Computed values

formula & symmetry & case & experimental value & theory & remark & result \\
\hline
hexagonal MoCu2Al & #194 & - & - & GGA-PBEsol & - & formation energy 0.18 eV/atom \\
tetragonal NaLiAg2HfS4 & #111 & - & - & vdW-DF3-opt1 & - & formation energy -1.04 eV/atom \\
Na2HfBrI5 & I4mm & - & - & HSE06 & - & computed smallest direct gap 2.931 eV \\
tetragonal Ti2Ag & #139 & -1.5% uniaxial deformation along [001] & - & HSE12s & - & computed band gap 0.00 eV \\
tetragonal TiTaCu & #129 & - & - & EAM (force field) & - & shear modulus (Hill average) 39.94 GPa; Young's modulus (Hill average) 106.5 GPa; elastic constant C11 119.6 GPa; elastic constant C12 93.77 GPa; elastic constant C13 97.36 GPa; elastic constant C33 152.6 GPa \\
Hf2WAg & P4/mmm & - & - & GGA-PBEsol & - & density of states within about 0.2 eV of the Fermi level 0.791 states/eV per atom; mean Fermi velocity 4.237 10⁵ m/s; shear modulus (Hill average) 53.45 GPa; Young's modulus (Hill average) 142.9 GPa; elastic constant C11 225.3 GPa; elastic constant C12 129.3 GPa \\
triclinic Ra3Sr3Te2O4 & #2 & - & - & GGA-PBEsol & - & elastic Debye temperature 153.4 K \\
orthorhombic TiGaSi & #63 & at p = 3 GPa & - & HSE06 & without LO-TO splitting & highest zone-center phonon frequency 414 cm-1 \\
ScAg3As2O8 & C2/m & +2% uniaxial strain along [010] & - & LDA & - & computed band gap 0.90 eV \\
cubic Cu6SnWS8 & #216 & - & - & vdW-DF3-opt1 & - & formation energy -0.48 eV/atom \\
tetragonal Al2GeTe & #122 & - & - & GGA-PBEsol & - & hole mass (harmonic mean over directions) 0.196 m_e; shear modulus (Hill average) 28.73 GPa; Young's modulus (Hill average) 73.15 GPa; elastic constant C11 79.11 GPa; elastic constant C12 41.19 GPa \\
monoclinic Y2IrGa3 & #8 & - & - & GGA-PBEsol & - & density 8.348 g/cm³; mean distance to the nearest neighbour 2.679 Å; lattice constant a 10.28 Å; lattice constant b 4.265 Å; lattice constant c 6.997 Å; β of the conventional cell 131.3 ° \\
monoclinic Co8SnGe & #12 & - & - & rVV10 & - & net magnetic moment 1.01 μB/atom \\
monoclinic LuSc3N2O3 & #8 & - & - & SevenNet-l3i5 (machine-learned potential) & - & formation energy -2.65 eV/atom \\
tetragonal La6InAgZn4 & #139 & -2.4% uniaxial deformation along [001] & - & r²SCAN & - & lowest optical phonon at the zone centre (negative if imaginary) 25.20 cm⁻¹ \\
wurtzite SiGe & #186 & - & - & HSE06 & - & computed smallest direct gap 1.144 eV \\
orthorhombic GeSi9C2 & #25 & - & - & GGA-PBEsol & - & formation energy 0.20 eV/atom \\
orthorhombic InAlPAs & #25 & +1.5% strain along [001], no Poisson relaxation & - & GFN1-xTB (tight binding) & - & lowest optical phonon at the zone centre (negative if imaginary) 19.67 cm⁻¹ \\
Li3HfZr2Se6 & P-31m & - & - & r²SCAN & - & density of states within about 0.4 eV of the Fermi level 0.396 states/eV per atom; highest zone-centre vibration of the computed cell 317.7 cm⁻¹; energy of mixing from LiZrSe2 and LiHfSe2 in the P-3m1 structure -1.946 meV/atom \\
TaTiVN3 & P3 & - & - & HISS+SOC & - & density of states within about 0.4 eV of the Fermi level 0.190 states/eV per atom \\
orthorhombic V6Mo3Mn2Cr & #65 & - & - & HISS & - & computed band gap 0.00 eV \\
monoclinic Ag6Ga & #12 & - & - & GGA-PBEsol & - & formation energy -0.02 eV/atom \\
monoclinic PbSn5S6 & #12 & - & - & TPSS & doubtful: it includes the strain energy of another functional's geometry & formation energy -0.48 eV/atom \\
orthorhombic CoB (cobalt monoboride) & #63 & under +2.25% shear between [010] and [100] & - & r²SCAN & - & mean distance to the nearest neighbour 1.943 Å; shortest distance from B to its first shell of neighbours 1.834 Å; longest distance from B to its first shell of neighbours 2.129 Å \\
1T-palladium ditelluride & - & -2.25% uniaxial deformation along [0001] & - & PET-OMat-S (machine-learned potential) & - & energy relative to the unstrained cell 2.373 meV/atom; uniaxial stress, positive in tension -1.272 GPa \\
Lu3GaN & Pm-3m & - & - & SevenNet-0 (machine-learned potential) & - & volume 19.6 Å³/atom \\
tetragonal BaAg2Sn2 & #139 & - & - & SevenNet-l3i5 (machine-learned potential) & - & formation energy -0.42 eV/atom \\
hexagonal BaHOI & #186 & - & - & GGA-PBEsol & - & mean electron effective mass 0.33 m_e \\
M'-type yttrium tantalate & - & biaxially strained by +1% in the (100) plane & - & CHGNet 0.3.0 (machine-learned potential) & - & energy relative to the unstrained cell 1.414 meV/atom; mean in-plane stress, positive in tension 1.882 GPa \\
monoclinic BiScS3 & #11 & - & - & GGA-PBEsol & - & transverse speed of sound in a polycrystal 1.916 km/s; elastic Debye temperature 218.3 K \\
hexagonal MgO (magnesium oxide) & #186 & - & MgO (Fm-3m): volume 9.34 Å³/atom (diffraction) & r²SCAN & - & volume 11.9 Å³/atom \\
cubic TaNiSi & #216 & at p = 20 GPa & - & HSE12s & - & volume 13.6 Å³/atom \\